Simulation summary

At the PBE+D3(BJ) level, antimony on the silicon site (Sb_Si) in sinoite (Si₂N₂O) (on 1 of 12 sublattice sites) (remark: doubtful: it includes the strain energy of another functional's geometry) shows a substitution energy of 6.29 eV.
According to PBE, the (100) surface of DyCoSi in Pnma (3.5 Å film) has a surface energy per unit area of 1.30 J m-2.
At the r2SCAN level, a neutral B interstitial in LaPt5 in P6/mmm (36-atom cell) shows a N(E) within ~0.4 eV of E_F of 0.619 states/eV per atom.
At the PBE+D3(BJ) level, Zn₂AsBr in No. 160 shows a cell parameter a of 4.124 angstrom, a unit-cell parameter c of 20.31 angstrom, a theoretical density of 4.755 g/cm3, an average distance from each atom to its closest neighbor of 2.440 angstrom and an average spacing between adjacent layers of 6.771 angstrom.
According to PBE, a neutral S vacancy in LiNbSO in Pmm2 (32-atom cell, from the pure elements) has a ΔE_f of 1.93 eV.
According to PBEsol, LiAuAsCl(010) in No. 59 (9.5-Å-thick slab) has a surface energy per unit area of 0.48 J m-2.
At the r2SCAN+D3(BJ) level, tantalum on the niobium site (Ta_Nb) in NbMoS₄ in No. 8 (doped with 16.7% tantalum) (remark: doubtful) shows a N(E) within ~0.4 eV of E_F of 0.404 states/eV per atom.
At the PBEsol level, MgAl₇ in No. 166 shows a cell parameter a of 2.885 angstrom, a unit-cell parameter c of 56.11 angstrom, a theoretical density of 2.626 g/cm3, an average distance from each atom to its closest neighbor of 2.839 angstrom and a shortest interatomic distance of 2.832 angstrom.
At the HSE06 level, rhombohedral GeTe(112̄0) (10.5-Å-thick slab) shows a computed electronic band gap of 1.03 eV. In experiments on bulk GeTe (distorted rock salt, R3m), the band gap is 0.6 eV.
At the LDA level, TiNiSi2 in Pmmn (remark: doubtful: it includes the strain energy of another functional's geometry) shows a ΔH_f of -0.58 eV/atom.
According to r2SCAN+D3(BJ)-ATM, NbN(110) in No. 109 (17.5-Å-thick slab) has a valence band maximum below the vacuum level of 2.85 eV.
According to PBEsol, a (100)-oriented film of TaW (thickness of about 8 Å, with substitution of the outermost Ta by Mo) has a computed electronic band gap of 0.00 eV.
According to PBE, a (10-10) film of Zn (about 12 Å thick, with Ag for the outermost Zn) has an E_vac − E_F of 4.65 eV.
According to PBE+D3(BJ), a freestanding sheet of BiSb₃Se₂Te₄ in No. 8 (1 layer thick) has a ΔH_f of -0.13 eV/atom.
According to PBE, the (001) surface of monoclinic HfO2 in P21/c (5.2 Å film) has a valence band maximum below the vacuum level of 7.15 eV.
At the PET-OMat-S (machine-learned potential) level, a neutral N vacancy (next to 4 Sc) in Sc2GaAlN4 in P3m1 (32-atom cell, from the pure elements) shows a ΔE_f of 3.83 eV.